DFT results

Task: estimate the HSE result for the SrMgGa4(11-20) surface (P-6m2, #187) (4.4 Å thick film).
Answer: calculated energy gap 0.00 eV

Q: What does WC give for LaRhNiSi2 (P4/nmm, #129)?
A: The calculated energy gap is 0.00 eV.

Q: What does r²SCAN give for Ag3Ga2 (R-3)?
A: The volume is 17.7 Å^3/atom.

Q: What does GGA-PBEsol give for neutral V_O (site 1 of 2) in H3CuZnO3Cl (P2_1/m, #11) (36-site supercell)?
A: The total magnetization of the cell is 2 μB and the largest on-site spin moment is 0.616 μB.

Q: What does r²SCAN give for Te_S in BiGaO2S (P4mm, #99) (site fraction 1/6)?
A: The lattice parameter a is 3.803 angstrom, the c-axis lattice parameter is 5.773 angstrom, the average distance from the impurity site to its closest neighbour is 2.460 angstrom and the change in cell volume per atom is 3.124 %.

Task: estimate the TASK result for Se substituting for Sb (site 2 of 5) in BeSb2 (C2/c) (1 in 32).
Answer: calculated HOMO-LUMO energy gap ΔE_HL 0.000 eV

Q: What does EAM (force field) give for CoPd3Ni3 (R3m)?
A: The isotropic shear modulus μ (Hill approximation) is 52.29 GPa, the aggregate Young's modulus Y (VRH) is 141.2 GPa, the second-order elastic constant C11 is 245.0 GPa, the second-order elastic constant C12 is 122.4 GPa, the second-order elastic constant C13 is 103.9 GPa and the second-order elastic constant C33 is 259.1 GPa.

Q: What does DFT-LDA give for As substituting for Se (next to 1 Mo and 2 Ti) in a sheet of TiMoSe4 (12.5% As) (remark: doubtful)?
A: The WF is 5.67 eV.

Task: estimate the r²SCAN result for neutral V_Pt in Rh3PtAl4 (P4/mmm, #123) (32-site supercell).
Answer: mean outward displacement of first-shell atoms from the defect site -0.042 angstrom and maximum atomic displacement in the host lattice 0.070 angstrom

Q: What does DFT-LDA give for the Mg2Y(001) surface (I4_1/amd, #141) (6.9 Å thick film)?
A: The electronic density of states near the Fermi level (within about 0.2 eV) is 1.002 states/eV per atom.

Task: estimate the r²SCAN+rVV10 result for a neutral Cr-on-Pd antisite (site 2 of 5) in CrPd14Ga (P4/mmm) (32-atom cell, from the pure elements).
Answer: defect formation enthalpy ΔH_f -0.45 eV

Task: estimate the GW (G₀W₀@HSE06) result for a sheet of In2TeSe (P-3m1, #164) (2-layer slab).
Answer: calculated energy gap 2.12 eV

Task: estimate the GGA-PBEsol result for the (010) surface of WSnS3Te (Imm2) (8.7 Å film).
Answer: calculated energy gap 0.32 eV

Q: What does r²SCAN+D3(BJ) give for TiSiO4 (F-43m, #216)?
A: The calculated largest spacing between adjacent energy levels near the Fermi level is 4.600 eV and the calculated HOMO-LUMO energy gap ΔE_HL is 4.600 eV.

Q: What does GGA-PBEsol give for the FeAl6Ge2(10-10) surface (P-62m, #189) (11.7 Å thick film)?
A: The surface energy is 0.89 J m⁻².

Task: estimate the DD-PBE0 result for Ti2PtNiSi2 (R3m, #160).
Answer: calculated largest spacing between adjacent energy levels near the Fermi level 1.122 eV and calculated HOMO-LUMO energy gap ΔE_HL 1.122 eV

Q: What does DFT-LDA give for a sheet of 2H-VSe2 (3-layer slab) (remark: doubtful)?
A: The WF is 5.78 eV.
As measured, VSe2 (P-3m1) has a work function of 5 eV (film, 1 layer, 300 K, synchrotron photoemission).

Task: estimate the optB88-vdW result for Sr4Ir2CdIn3 (Cm).
Answer: calculated energy gap 0.00 eV

Q: What does PET-OMat-S (machine-learned potential) give for the (001) surface of Fe2Al (I41/amd) (11.2 Å film)?
A: The surface energy is 1.64 J m⁻².

Q: What does rev-vdW-DF2 give for V2CdBr6 (C2/m, #12) (remark: doubtful)?
A: The m_h* (harmonic average over directions) is 4.500 mₑ.

Task: estimate the r²SCAN+SOC result for the BaMgPtGe2(100) surface (I-4m2, #119) (8.8 Å thick film).
Answer: electronic density of states near the Fermi level (within about 0.2 eV) 0.477 states/eV per atom

Q: What does HSE give for RbNaCuP (P2_1/m, #11)?
A: The volume is 26.6 Å^3/atom.

Task: estimate the evGW0@r²SCAN result for Hg substituting for Tl in TlBr (P63/mmc) (1 in 18).
Answer: calculated HOMO-LUMO energy gap ΔE_HL 1.631 eV

Q: What does r²SCAN give for neutral V_Hf in Hf3RhCoCuAl3 (P-6, #174) (27 atoms per supercell, pure elements as reference)?
A: The defect formation enthalpy ΔH_f is 3.72 eV.